| Formula | Symmetry | Case | Method | Remark | ω_max(Γ) [cm^-1] | experimental value |
|---|---|---|---|---|---|---|
| MgHfZnGa | Pmmm, orthorhombic | biaxial ε∥ = +0.75%, (010) plane | MACE-MPA-0 (machine-learned potential) | without LO-TO splitting | 251 | - |
| Ca2PF | Pmmn | +3% biaxial strain in the (001) plane, other dimensions held | DFT-HSE06 | without LO-TO splitting | 317 | - |
| InSiCN | P3m1, trigonal | - | PET-OMAD-S (machine-learned potential) | without LO-TO splitting | 805 | - |
| CaAuAl4Ge2 | R-3m, rhombohedral | - | DFT-HSE06 | without LO-TO splitting | 316 | - |
| Ta2AuAl | I4/mmm, tetragonal | - | DFT (LDA) | without LO-TO splitting | 317 | - |
| TiCoPtGa | I-4m2, tetragonal | - | DFT-PBEsol | without LO-TO splitting | 287 | - |
| BeInAlTeSe3 | P1 | - | DFT-r2SCAN | without LO-TO splitting | 462 | - |
| PbCd2S3 | Imm2, orthorhombic | [001] axis strained by +4.5%, remaining dimensions unchanged | DFT-r2SCAN | without LO-TO splitting | 269 | - |
| AlInN2 | Pmc2_1, orthorhombic | - | PET-OMAD-S (machine-learned potential) | without LO-TO splitting | 699 | - |
| PbMgSnS3 | P3m1, trigonal | - | MACE-MPA-0 (machine-learned potential) | without LO-TO splitting | 285 | - |
| SnGeSi6 | Pmm2, orthorhombic | - | PET-OMAD-S (machine-learned potential) | without LO-TO splitting | 474 | - |
| CdMg2OTe2 | C222, orthorhombic | - | DFT-HSE06 | without LO-TO splitting | 348 | - |
| Ga4NP2As | Cm | - | GFN1-xTB (tight binding) | without LO-TO splitting | 386 | - |
| Ta5W | P-3m1, trigonal | at p = 8 GPa | DFT-r2SCAN | without LO-TO splitting | 189 | - |
| HfSc3Ir2 | Fmm2, orthorhombic | fixed HfSc3Co2 cell | SevenNet-0 (machine-learned potential) | without LO-TO splitting | 198 | - |
| Ti3Ir2NiAl3 | P-62m, hexagonal | biaxial ε∥ = +3%, (0001) plane | DFT-HSE06 | without LO-TO splitting | 347 | - |
| Ti4CoPd | Cmmm, orthorhombic | - | DFT-PBEsol | without LO-TO splitting | 323 | - |
| LaPtSn3 | I4mm, tetragonal | - | DFT-r2SCAN | without LO-TO splitting | 194 | - |
| Nb3Co2Cu | P-3m1, trigonal | [11-20] axis strained by +2%, remaining dimensions unchanged | DFT-r2SCAN | without LO-TO splitting | 252 | - |
| m-LaNbO4 | - | ε_[001] = +1.6%, uniaxial | DFT-PBEsol | without LO-TO splitting | 783 | LaNbO4 (C2/c): highest zone-centre phonon 803 cm⁻¹ (at room temperature, by Raman spectroscopy, on a polycrystal) |
| BeZnSeTe | R3m | - | SevenNet-l3i5+D3(BJ) (machine-learned potential) | without LO-TO splitting | 519 | - |
| AgAlTe2 | Pmn2_1, orthorhombic | biaxial ε∥ = +1.6%, (100) plane | PET-OMat-S (machine-learned potential) | without LO-TO splitting | 330 | - |
| LaNbSe4 | I4_1/a, tetragonal | - | DFT-r2SCAN | without LO-TO splitting | 303 | - |
| Ag2Sc2S3Se | C2, monoclinic | biaxial ε∥ = +2%, (001) plane | DFT-r2SCAN | without LO-TO splitting | 344 | - |
| HfTiN2O | I4mm | - | MACE-MPA-0 (machine-learned potential) | without LO-TO splitting | 653 | - |
| TiNbAl4 | F-43m, cubic | - | DFT-PBEsol | without LO-TO splitting | 567 | - |
| TaNb5N3 | Cm | - | DFT-PBEsol | without LO-TO splitting | 611 | - |
| Au2AgZn | P4/mmm, tetragonal | at p = 6 GPa | DFT-HSE06 | without LO-TO splitting | 184 | - |
| TaV2MoS6 | R3, rhombohedral | at p = 5 GPa | DFT-r2SCAN | without LO-TO splitting | 468 | - |
| TaAuCuZn | F-43m, cubic | - | PET-OMat-S (machine-learned potential) | without LO-TO splitting | 153 | - |
| Rb2KTlI4 | P2/m, monoclinic | - | SevenNet-0+D3(BJ) (machine-learned potential) | without LO-TO splitting | 129 | - |
| A15 Nb3Rh | - | - | DFT-PBEsol | without LO-TO splitting | 286 | - |